As2P2S7 (P21/c): calculated and measured properties

Volume. Calculations give 24.76 Å³/atom with r2SCAN+rVV10. In the lab it is 25.00 Å³/atom (diffraction).